Calculated properties

When Ge1 K4 P4 Si1 [No. 23] (-2% axial strain in the [001] direction) is calculated with DFT (r2SCAN), the theoretical electronic band gap is 1.32 eV.
We ran DD-RSH-CAM on sodium chloride (+1.6% biaxial strain parallel to (110)) and found that its theoretical electronic band gap is 8.63 eV. When unstrained NaCl (Fm-3m) is measured, the band gap is 8.97 eV.
When Co5 Ni1 [No. 10] is calculated with HISS (remark: doubtful: the cell isn't fully relaxed), the theoretical electronic band gap is 0.00 eV.
When Ag1 Cr1 Ni2 [No. 123] (under an applied pressure of 10 GPa) is calculated with hybrid DFT (HSE06), the theoretical electronic band gap is 0.00 eV.
When K2RbNbO4 [I-4] is calculated with DFT (r2SCAN), the theoretical electronic band gap is 3.91 eV.
When NbSiBi [P4/nmm] is calculated with hybrid DFT (HSE06), the theoretical electronic band gap is 0.00 eV.
When Ag1 Pd2 V1 [No. 123] is calculated with hybrid DFT (HSE06), the theoretical electronic band gap is 0.00 eV.
When Al2 P1 Sb1 [No. 26] (-1.2% axial strain in the [001] direction) is calculated with HISS, the theoretical electronic band gap is 1.72 eV.
When SrHgSi [P63/mmc] (+0.8% uniaxial strain along [0001]) is calculated with DFT (PBEsol), the theoretical electronic band gap is 0.00 eV.
When beta1-trinickel silicide (+2.25% shear, axes [110] and [001]) is calculated with HSE12s, the theoretical electronic band gap is 0.00 eV. Measurements on unstrained Ni3Si (Pm-3m) find a band gap of 0 eV (metallic, no gap).
We ran DFT (PBEsol) on lanthanum niobate [No. 36] and found that its theoretical electronic band gap is 2.97 eV. As measured, LaNbO4 (monoclinic fergusonite, C2/c) has a band gap of 4.35 eV (powder, UV-vis diffuse reflectance).
When Ir2 Zn1 Zr1 [No. 123] (+1.5% biaxial strain parallel to (110)) is calculated with vdW-DF3-opt1, the theoretical electronic band gap is 0.00 eV.
When As4 Hg1 Mg1 Si2 [No. 82] is calculated with hybrid DFT (HSE06), the theoretical electronic band gap is 1.50 eV.
When AlRh [I41/amd] (on the lattice of AlCu) is calculated with hybrid DFT (HSE06), the theoretical electronic band gap is 0.00 eV.
We ran hybrid DFT (HSE06) on Zn2SiO4-III [Pnma] (+1% biaxial strain in the (010) plane) and found that its theoretical electronic band gap is 4.70 eV. In experiments on unstrained Zn2SiO4 (willemite, R-3), the band gap is 5.4 eV.
We ran DFT (r2SCAN) on Co1 Zn2 Zr3 [No. 123] (remark: not the ground state; doubtful) and found that its theoretical electronic band gap is 0.00 eV.